Calculated properties

compound & space group & system & method & result & experiment \\
\hline
Ir8Ni & I4/mmm & -1.5% uniaxial strain along [100] & HSE & N(E) within ~0.2 eV of E$_{F}$ 0.841 states/eV per atom; E$_{strained}$ − E$_{unstrained}$ 5.711 meV atom⁻¹; σ (uniaxial, tension positive) -9.186 GPa & - \\
monoclinic Rh$_{7}$Sn$_{3}$ & C2/m, monoclinic & under 9 GPa pressure & TASK & calculated energy gap 0.00 eV & - \\
Mg4Ge3Se5Te2 & R3m & - & r²SCAN & mean atomic volume 22.8 Å³ per atom & - \\
orthorhombic BaNb$_{2}$O$_{6}$ & Pmma, orthorhombic & -0.8% isotropic strain within the (010) plane & GGA-PBEsol & mean atomic volume 13.7 Å³ per atom & unstrained BaNb2O6 (P21/c): volume = 13.86 Å³/atom (diffraction) \\